Simulation summary

1. orthorhombic CaCl2 (Pnnm): PET-OMATPES (a learned potential that was trained on r²SCAN), at its own relaxed structure and not DFT's volume 28 Å3/atom; vs experimental value: volume 28.09 Å³/atom (diffraction)
2. C15 HfZn2 (Fd-3m): vdW-DF-cx volume 16 Å3/atom; vs experimental value: volume 16.34 Å³/atom (diffraction)
3. thio-LISICON Li4GeS4: RPBE volume 20 Å3/atom; vs experimental value: volume 18.59 Å³/atom (diffraction)
4. marcasite FeTe2: rev-vdW-DF2 volume 21 Å3/atom; vs experimental value: volume 21.44 Å³/atom (diffraction)
5. NiWO4 (P2/c): vdW-DF-cx volume 10 Å3/atom; vs experimental value: volume 10.65 Å³/atom (diffraction)
6. Sr2Co2O5 (Ima2): revTPSS volume 13 Å3/atom; vs experimental value: volume 13.36 Å³/atom (diffraction)
7. GdIr2 (Fd-3m): rVV10 volume 19 Å3/atom; vs experimental value: volume 17.93 Å³/atom (diffraction)
8. Bi4GeTe7 (P-3m1): vdW-DF-cx volume 33 Å3/atom
9. KInS2 (C2/c): optB86b-vdW volume 28 Å3/atom; vs experimental value: volume 27.91 Å³/atom (diffraction)
10. L10 FePt (P4/mmm): PBE0 volume 14 Å3/atom; vs experimental value: volume 13.70 Å³/atom (diffraction)
11. hexagonal Laves phase ScFe2 (P63/mmc): DFT (PBEsol) volume 13 Å3/atom; vs experimental value: ScFe2 (Fd-3m): volume 14.53 Å³/atom (diffraction)
12. α-MnAs (P63/mmc): PBE+U volume 20 Å3/atom; vs experimental value: MnAs (Pnma): volume 16.73 Å³/atom (diffraction)
13. BaSn5 (P6/mmm): DFT (r2SCAN) volume 30 Å3/atom
14. Cs2CdGe3S8 (P212121): r²SCAN+D4 volume 29 Å3/atom; vs experimental value: volume 28.32 Å³/atom (293 K, diffraction)
15. ScCu2 (I4/mmm): rev-vdW-DF2 volume 15 Å3/atom
16. LaSbS2Br2 (P21/c): revPBE+D3 volume 27 Å3/atom; vs experimental value: volume 28.48 Å³/atom (diffraction)
17. tetragonal BiOI (P4/nmm): DFT (PBE) volume 28 Å3/atom; vs experimental value: volume 24.16 Å³/atom (diffraction)
18. La2O2Te (I4/mmm): r²SCAN+D3 volume 22 Å3/atom; vs experimental value: volume 22.26 Å³/atom (diffraction)
19. K3Cr2P3S12 (P21/c): r²SCAN+rVV10 volume 26 Å3/atom; vs experimental value: volume 26.15 Å³/atom (diffraction)
20. Fe2CoGa (F-43m): r²SCAN+D4 volume 12 Å3/atom; vs experimental value: Fe2CoGa (Fm-3m): volume 11.99 Å³/atom (diffraction)
21. löllingite-type RuAs2: DFT (PBE) volume 17 Å3/atom; vs experimental value: volume 16.61 Å³/atom (diffraction)
22. anti-NiAs-type CrH: SCAN volume 8 Å3/atom
23. NaCl-type SrSe: DFT (r2SCAN) volume 31 Å3/atom; vs experimental value: volume 30.23 Å³/atom (diffraction)
24. tetragonal Mo2N: B3LYP volume 12 Å3/atom; vs experimental value: volume 11.76 Å³/atom (diffraction)
25. antifluorite Mg2Ge (Fm-3m): optB88-vdW volume 22 Å3/atom
26. spinel-type K2Zn(CN)4: HSE06+D3 volume 22 Å3/atom; vs experimental value: volume 22.41 Å³/atom (diffraction)
27. Eu2ZnGe2OS6 (P-421m): rVV10 volume 23 Å3/atom
28. α-Cs3Sb2Cl9 (P321): rev-vdW-DF2 volume 33 Å3/atom; vs experimental value: volume 33.68 Å³/atom (diffraction)
29. EuIrGe3 (I4mm): rev-vdW-DF2 volume 20 Å3/atom
30. beta-MnS: HSEsol volume 21 Å3/atom; vs experimental value: volume 21.95 Å³/atom (diffraction)
31. skutterudite CoSb3: PBE0 volume 23 Å3/atom; vs experimental value: volume 23.05 Å³/atom (diffraction)
32. T′-Nd2CuO4: BEEF-vdW volume 14 Å3/atom; vs experimental value: volume 13.53 Å³/atom (diffraction)